Computed values

| formula | space group | system | theory | remark | result | expt. |
|---|---|---|---|---|---|---|
| Co3Pd2Ni2 | R3m, rhombohedral | - | PET-OMat-S (machine-learned potential) | - | elastic constant C44 67.71 GPa | - |
| trigonal platinum dibismuthide | P31m, trigonal | biaxial ε∥ = -3%, (0001) plane | r²SCAN | - | mean in-plane stress, positive in tension -3.428 GPa | - |
| CuGaTi2O6 | R3, rhombohedral | uniaxial strain ε = -0.8% along [1-100] | SevenNet-0 (machine-learned potential) | - | volume 10.5 Å³ per atom | - |
| Ta4Fe2C | Fd-3m, cubic | - | GGA-PBE | - | formation energy -0.36 eV per atom | - |
| hcp copper | - | biaxial ε∥ = -1%, (0001) plane | GFN1-xTB (tight binding) | - | volume 13.8 Å³ per atom | unstrained Cu (Fm-3m): volume = 11.83 Å³/atom (diffraction) |
| LuScNi4O8 | C2/m, monoclinic | - | PET-OMat-S (machine-learned potential) | - | shear modulus (Hill average) 25.12 GPa; Young's modulus (Hill average) 71.32 GPa | - |
| Sc3FeC4 | Immm, orthorhombic | - | GGA-PBE | - | density of states within about 0.2 eV of the Fermi level 0.377 states/eV per atom; spin polarisation near the Fermi level -5.37 %; largest spin moment on one atom 0.675 μB | - |
| monoclinic GaAlO3 | C2/m | +0.75% biaxial strain in the (001) plane | PBE0@PBE | - | calculated band gap 5.79 eV | GaAlO3 (alloy, R-3c): band gap = 6.45 eV (film, XPS energy-loss onset) |
| NaTl2MnO3 | P42/mnm, tetragonal | - | PBE+U | - | largest spin moment on one atom 3.820 μB | - |
| CaCdSnH2 | P3m1, trigonal | - | MACE-MPA-0 (machine-learned potential) | - | lowest optical phonon at the zone centre (negative if imaginary) -44.25 cm⁻¹ | - |
| ordered Hg0.5Zn0.5Te | R3m, rhombohedral | - | Stillinger-Weber (force field) | without LO-TO splitting | highest zone-center phonon 266 cm⁻¹ | - |
| Ba2CaSn3O9 | Amm2, orthorhombic | - | MACE-MPA-0 (machine-learned potential) | - | formation energy -2.30 eV per atom | - |
| LiGaO2 | P41212 | - | GGA-PBEsol | - | static dielectric constant 6.9 | LiGaO2 (Pna21): static permittivity = 8.5 (for longitudinal-wave transducer element) |
| proustite (silver thioarsenite) | - | biaxial ε∥ = -1.2%, (0001) plane | PET-OMAD-S (machine-learned potential) | - | volume 20.4 Å³ per atom | unstrained Ag3AsS3 (R3c): volume = 20.98 Å³/atom (diffraction) |
| w-aluminum nitride | - | - | HSEsol | - | calculated smallest direct gap 5.509 eV | band gap = 6.28 eV |
| ordered BaCl0.4Br1.6 | P4/n, tetragonal | - | GGA-PBEsol | - | lattice constant a 11.86 Å; lattice constant c 7.204 Å; density 4.578 g/cm³; mean distance to the nearest neighbour 3.178 Å | - |
| Co3NiSi4 | R3 | -1.2% uniaxial strain along [0001] | GGA-PBE | - | density of states within about 0.2 eV of the Fermi level 0.379 states/eV per atom | - |
| Cu2TlSe2 | I4/mmm | - | GGA-PBEsol | - | density of states within about 0.2 eV of the Fermi level 0.450 states/eV per atom; Drude plasma energy (mean over directions) 3.327 eV; Drude plasma energy (in the basal plane) 3.728 eV; Drude plasma energy (along c) 2.325 eV; resistivity times mean free path, ρλ (mean over directions) 20.67 10⁻¹⁶ Ω m²; resistivity times mean free path, ρλ (in the basal plane) 16.25 10⁻¹⁶ Ω m² | - |
| InGaAsSb | Pmm2, orthorhombic | biaxial ε∥ = -0.75%, (010) plane | SCAN | - | volume 28.2 Å³ per atom | - |
| zinc selenate (ZnSeO4) | P2/c, monoclinic | - | GGA-PBEsol | doubtful: the gap is so narrow that the bands may be inverted | hole mass (harmonic mean over directions) 1.291 m_e | - |
| boron nitride (BN) | - | two-dimensional crystal, biaxial strain ε∥ = +2.25% | MACE-MPA-0 (machine-learned potential) | - | energy relative to the unstrained cell 21.56 meV/atom; mean in-plane stress, positive in tension 5.370 N/m | - |
| Ta6Co7 | R-3m | +4.5% shear strain between [11-20] and [1-100] | EAM (force field) | - | energy relative to the unstrained cell 5.197 meV/atom; shear stress 2.656 GPa | - |
| TaPI | P-6m2, hexagonal | - | r²SCAN+D3(BJ) | - | formation energy -0.30 eV per atom | - |
| ordered Sn1.5Si1.5C | P3m1, trigonal | - | WC | - | density of states within about 0.2 eV of the Fermi level 0.352 states/eV per atom | - |